According to HSE06, BaNH [Pnna] has a calculated lowest direct bandgap of 2.49 eV, a calculated SOC-corrected band gap of 2.43 eV, a crystal density of 4.97 g/cm3 and an E_hull (compound itself excluded from the hull) of 68 meV/atom. According to HSE06, orthorhombic W2SeS3 [Cmce] has a calculated lowest direct bandgap of 2.00 eV and a calculated SOC-corrected band gap of 1.46 eV. According to HSE06, K2Zn7Sn2As8 [P42/nmc] has a calculated lowest direct bandgap of 0.44 eV. According to HSE06, orthorhombic NaBe2Ge3P7 [Pmmn] has a calculated lowest direct bandgap of 0.64 eV. At the HSE06 level, orthorhombic KInO2 [Pbca] shows a calculated lowest direct bandgap of 3.26 eV and a calculated SOC-corrected band gap of 3.26 eV. At the HSE06 level, Cu2SiSe3 [Cc] shows a calculated lowest direct bandgap of 1.40 eV and a calculated SOC-corrected band gap of 1.36 eV. According to HSE06, orthorhombic K2MgSiS4 [Fddd] has a calculated lowest direct bandgap of 4.46 eV. At the HSE06 level, rhombohedral SnNb2O6 [R3] shows a calculated lowest direct bandgap of 3.80 eV and a calculated SOC-corrected band gap of 3.58 eV. In experiments on SnNb2O6 (C2/c), the band gap is 2.4 eV.